DFT results

crystal; space group; functional; result; measured
CdTe; P6₃/mmc; PBE+D4; mean atomic volume 33.9 Å³ per atom; CdTe (F-43m): volume 34.01 Å³/atom (diffraction)
ZrS₂; Fm3̄m; r2SCAN; mean atomic volume 20.4 Å³ per atom; -
MgIn₂O₄; Imma; HSE06@PBE; calculated minimum direct band gap 2.908 eV; -
YRu₂Si₂; I4/mmm; SevenNet-0 (machine-learned potential); mean atomic volume 16.8 Å³ per atom; -